First-principles data

* beta′-AgZn: r2SCAN meta-GGA mean atomic volume 15.6 Å³ per atom; vs experiment: volume 15.72 Å³/atom (diffraction)
* Ba2InSbTe5 (Cmc21): r2SCAN meta-GGA (remark: doubtful: it includes the strain energy of another functional's geometry) E_f -1.10 eV per atom
* AlGa2N3 (#44), +1.5% (001) biaxial strain: r2SCAN meta-GGA average electronic part of the relative permittivity 5.060, orientationally averaged refractive index in the long-wavelength limit 2.249
* 4H-ZnS: DFT-LDA average electronic part of the relative permittivity 6.118, orientationally averaged refractive index in the long-wavelength limit 2.474, double refraction (ne − no) 0.011; vs experiment: ZnS (ZnS type): electronic permittivity 5.07; ZnS (sphalerite, F-43m): refractive index 2.37 (at 589 nm); ZnS (wurtzite, P63mc): size of the birefringence 0.02